DFT results

At the rVV10 level, gillespite I (BaFeSi$_4$O$_{10}$) shows a μ$_{spin}$(Fe) of 3.30 μ_B. At the r2SCAN+D3 level, berthierite (FeSb$_2$S$_4$) (remark: D3 may have made this false) shows a μ$_{spin}$(Fe) of 3.34 μ_B. At the HSE06+D3 level, Fe2MnGa [Fm-3m] shows a μ$_{spin}$(Fe) of 3.06 μ_B and a μ$_{spin}$(Mn) of 3.98 μ_B. At the revPBE+D3 level, RbFeMo$_2$O$_8$ [P$\bar{3}$m1] (remark: D3 may have made this false) shows a μ$_{spin}$(Fe) of 3.80 μ_B. In experiments on RbFeMo2O8 (P-3), the ordered moment is 3.9 μB (for Fe). According to vdW-DF3-opt2, lawrencite (FeCl$_2$) [R$\bar{3}$m] has a μ$_{spin}$(Fe) of 3.45 μ_B. Measurements on FeCl2 (R-3m) find an ordered moment of 4.4 μB (hexagonal, for Fe, neutron diffraction). According to PBEsol with its own U and V, NdFeO$_3$ perovskite (structure from r2SCAN with a Hubbard U correction) (remark: 4f moments left out) has a μ$_{spin}$(Fe) of 3.89 μ_B. In the lab, NdFeO3 (Pnma) shows an ordered moment of 4.57 μB (orthorhombic perovskite, powder, for Fe, neutron diffraction). At the PBE+U level, orthoferrite SmFeO3 [Pnma] (remark: 4f moments left out) shows a μ$_{spin}$(Fe) of 3.83 μ_B. Experimentally, it has an ordered moment of 3.692 μB (single crystal, for Fe, single-crystal neutron diffraction at 300 K). At the BEEF-vdW level, L12 FePd3 [Pm-3m] shows a μ$_{spin}$(Fe) of 3.39 μ_B and a μ$_{spin}$(Pd) of 0.35 μ_B. In experiments on it, the ordered moment is 2.73 μB (ordered AuCu3 type, for Fe) and the ordered moment is 0.47 μB (for Pd, neutron diffraction). At the RPBE level, Fe$_3$Si [Fm$\bar{3}$m] shows a μ$_{spin}$(Fe) of 2.58 μ_B. In experiments on it, the ordered moment is 2.4 μB (for Fe). According to revPBE, inverse Heusler Fe$_2$CoGa has a μ$_{spin}$(Fe) of 2.60 μ_B and a μ$_{spin}$(Co) of 1.23 μ_B. At the BLYP level, orthorhombic CuFe$_2$S$_3$ shows a μ$_{spin}$(Fe) of 2.86 μ_B. Experimentally, it has an ordered moment of 3.2 μB (orthorhombic cubanite, single crystal, for Fe, neutron diffraction). According to PBE0, fct FePt has a μ$_{spin}$(Fe) of 3.52 μ_B and a μ$_{spin}$(Pt) of 0.00 μ_B. In experiments on it, the ordered moment is 2.8 μB (for Fe, by neutron diffraction, on a bulk sample).